[DFT-PBE] cesium hexafluorobismuthate (CsBiF₆) [R3̄, #148], +0.5% (0001) biaxial strain: wavenumber of the lowest-lying optical phonon at the Brillouin zone centre (negative if imaginary) = 45.39 cm⁻¹, ⟨ε∞⟩ = 2.185, isotropically averaged refractive index n(λ → ∞) = 1.478, refractive index difference ne − no = 0.013
[DFT-PBEsol] ordered Hf₀.₂₅Zr₀.₇₅O₂ [P4̄m2, #115], +3% (001) biaxial strain: electron effective mass m* = 0.76 m₀
[PBE+U] ordered ZnSe₀.₅Te₀.₅ [Pmn2₁, #31], 50% unlike-species pairs, Pm ordering (remark: doubtful: it includes the strain energy of another functional's geometry): ΔE relative to the P3m1 configuration = -5.896 meV atom⁻¹
[PET-OMat-S (machine-learned potential)] PtNi₅Si₃ [Amm2, #38] (remark: doubtful: it relaxed to a cell whose proportions differ from the given one's by over 8%): formation energy from the elements = -0.54 eV/atom
[DFT (LDA)] PbMn₂SeTe₂ [Imm2, #44]: largest on-site spin moment = 4.156 Bohr magnetons
[DFT-PBE] Zr₁₀V₃Si [P6₃/mmc, #194]: volume = 20.7 Å³ per atom
[HSE06@PBE] zinc silicon nitride (ZnSiN₂) [R3m, #160], -1.6% (0001) biaxial strain: calculated smallest direct gap = 2.332 eV
[GLLB-SC] ordered GeS₀.₂₅Se₀.₇₅ [Pm, #6], +2% biaxial (001) strain at constant perpendicular cell length (remark: doubtful): electron effective mass m* = 0.28 m₀
[PBE+D3(BJ)] trigonal Te [P3221]: ρ = 6.601 g/cm3, mean nearest-neighbour (NN) spacing = 2.914 Å, a-axis length = 4.315 Å, unit-cell parameter c = 5.973 Å, min. NN distance for Te = 2.914 Å; vs measured: density = 6.24 g/cm³ (hexagonal-rhombohedral, metallic), a = 4.457, c = 5.927 Å (hexagonal)
[DFT-PBE] Hf₂ZrSiS₈ [Pmm2, #25], at 4.5 GPa: volume = 20.5 Å³ per atom
[DFT-PBE] hcp rubidium: density of states within about 0.2 eV of the Fermi energy = 0.893 states/eV per atom, average Fermi velocity = 7.128 10⁵ m/s, relative total energy (I41/amd phase taken as zero) = -55.13 meV atom⁻¹
[DFT (LDA)] ordered CdS₀.₅Se₀.₅ [P3m1, #156]: calculated smallest direct gap = 0.754 eV
[DFT-PBEsol] galena (lead(II) sulfide), at 4 GPa: bulk modulus = 77 GPa; vs measured: PbS (Fm-3m) at ambient pressure: bulk modulus = 52.9 GPa
[RPBE+D3] ordered Sn₀.₂₅Ge₀.₂₅Si₀.₅O₂ [Cmmm, #65], -1.6% (001) biaxial strain: electron effective mass m* = 0.29 m₀
[DFT-PBEsol] TaNb₅AsP₅ [Cm, #8]: formation energy from the elements = -1.04 eV/atom
[DFT (LDA)] wurtzite aluminum nitride [P6₃mc, #186]: calculated smallest direct gap = 4.641 eV; vs measured: band gap = 6.2 eV (2H, 300 K)
[DFT-PBEsol] ordered InP₀.₅As₀.₅ [P4̄m2, #115], under uniaxial strain of +2% in the [001] direction: volume = 26.9 Å³ per atom
[DFT-PBEsol] Y2InGaO6 [P-6m2], at 4 GPa: a-axis length = 3.559 Å, unit-cell parameter c = 11.70 Å, ρ = 5.930 g/cm3, mean nearest-neighbour (NN) spacing = 2.042 Å, distance from yttrium to the closest atom in its first coordination shell = 2.255 Å, distance from yttrium to the furthest atom in its first coordination sphere = 2.274 Å
[SevenNet-0 (machine-learned potential)] titanium orthosilicate (TiSiO₄) [C2, #5]: formation energy from the elements = -2.96 eV/atom
[DFT-PBEsol] Pt3Zn3As2 [Pmm2], on the lattice of Pt3Zn3Sb2: density of states within about 0.2 eV of the Fermi energy = 0.486 states/eV per atom
[DFT-PBEsol] 4H-silicon carbide [P6₃mc, #186], -2.4% biaxial (0001) strain at constant perpendicular cell length: electron effective mass m* = 0.34 m₀; vs measured: unstrained SiC (4H, P63mc): electron mass = 0.36 m_e (conductivity)
[SevenNet-l3i5 (machine-learned potential)] CaAgCoAs₂ [I4̄m2, #119]: formation energy from the elements = -0.33 eV/atom
[SevenNet-l3i5 (machine-learned potential)] CrWCN [P3m1]: stiffness matrix element C44 = 66.87 GPa, Poisson's ratio νH in the Hill approximation = 0.354, polycrystalline P-wave velocity = 6.943 km s⁻¹, shear sound speed (polycrystalline) = 3.301 km s⁻¹, θD from the mean sound velocity = 521.7 K
[optB88-vdW] BaPbNb₂O₆ [P4/mmm, #123] (remark: doubtful: it includes the strain energy of another functional's geometry): formation energy from the elements = -2.74 eV/atom